At the r2SCAN+SOC level, Al₃AgTi₂ in Cmmm shows a volume of 16 Å³/atom.

According to LDA, RhGeO₄ in Cmmm (-1% axial strain in the [010] direction) has a volume of 10 Å³/atom.

Experiment gives unstrained GaN (P63mc) a volume of 11.52 Å³/atom (diffraction). At the r²SCAN level, wurtzite GaN in P6₃mc (-1.2% axial strain in the [11̄00] direction) shows a volume of 11 Å³/atom.

According to HSE, Ta2NbWRu2 in Cmmm (+1.5% uniaxial strain along [001]) has a volume of 16 Å³/atom.

According to LDA, ilmenite-type SnMgO₃ has a volume of 11 Å³/atom.

According to OFR2, Ru₂V in Immm (ε_biax = +0.8% in the (100) plane) has a volume of 14 Å³/atom.

At the r2SCAN+rVV10 level, ZnO₂ in Pa3̄ shows a volume of 10 Å³/atom.

At the LDA level, ordered Sr₀.₅Ca₀.₅O in R3̄m shows a volume of 15 Å³/atom.

Experimentally, ZnLiP (F-43m) has a volume of 16.08 Å³/atom (diffraction). At the PBEsol+D3 level, half-Heusler ZnLiP shows a volume of 15 Å³/atom.

At the r²SCAN level, Sn₂Cd₂AsP₂Sb in C2 shows a volume of 28 Å³/atom.

As measured, C2H2O4 (P21/c) at ambient pressure has a volume of 9.70 Å³/atom (228 K, diffraction). According to MACE-MPA-0+D3(BJ) (machine-learned potential), β-oxalic acid (C₂H₂O₄) (at 1 gigapascals) (remark: doubtful: it relaxed to a cell whose proportions differ from the given one's by over 8%) has a volume of 10 Å³/atom.

At the MACE-MPA-0 (machine-learned potential) level, CsRbThSrS4 in P2/m shows a volume of 32 Å³/atom.

As measured, unstrained FeBiO3 (R3c) has a volume of 12.36 Å³/atom (296 K, diffraction). At the HSE level, R-phase FeBiO₃ (ε_biax = -2% in the (0001) plane) shows a volume of 12 Å³/atom.

According to PET-OMat-S (machine-learned potential), CoIrRuTa in Pmmm has a volume of 14 Å³/atom.

At the SevenNet-0 (machine-learned potential) level, Sc₆TeSe₁₂ in R3̄ shows a volume of 25 Å³/atom.

In experiments on GaTi2 (P63/mmc), the volume is 16.15 Å³/atom (diffraction). According to optB86b-vdW, GaTi₂ in I4/mmm has a volume of 16 Å³/atom.

Measurements on NbGaO4 (C2) find a volume of 12.59 Å³/atom (diffraction). At the r2SCAN+rVV10 level, NbGaO₄ in Pnc2 shows a volume of 11 Å³/atom.

According to LDA, Pd₂Cu in I4/mmm has a volume of 13 Å³/atom.

At the r²SCAN level, Pb₃Sr₂BaS₆ in C2/m shows a volume of 28 Å³/atom.

According to HSE, ZnAgMg₂Ba in I4mm has a volume of 27 Å³/atom.

According to HSE, Ca2AgAuO4 in C2/m has a volume of 14 Å³/atom.

According to BEEF-vdW, Ta5Mo in Cmmm has a volume of 18 Å³/atom.

According to r²SCAN, Ba3Au2Zn2As4 in P-3m1 has a volume of 26 Å³/atom.

At the SCAN+rVV10 level, PtTaS₃Se in P3m1 shows a volume of 20 Å³/atom.

According to MS-PBEl, KCsPF₆ in P3m1 has a volume of 20 Å³/atom.

According to r²SCAN, Sc₂ZnO₄ spinel has a volume of 12 Å³/atom.

At the r²SCAN level, AlHgRbF₆ in P312 shows a volume of 18 Å³/atom.

At the SevenNet-0 (machine-learned potential) level, NiCoYB₂ in I4̄m2 shows a volume of 12 Å³/atom.

According to GGA-PBEsol, Mg2ZnN2 in I4/mmm (-1% uniaxial strain along [100]) has a volume of 12 Å³/atom.

According to LDA, AgIrRu₂ in Pmmm has a volume of 14 Å³/atom.

As measured, unstrained MgTe (P63mc) has a volume of 32.42 Å³/atom (diffraction). At the HSE06+D3 level, MgTe in R3̄m (-1% axial strain in the [112̄0] direction) shows a volume of 33 Å³/atom.

At the PET-OMat-S (machine-learned potential) level, Ag₃Mg₅ in Cmmm shows a volume of 19 Å³/atom.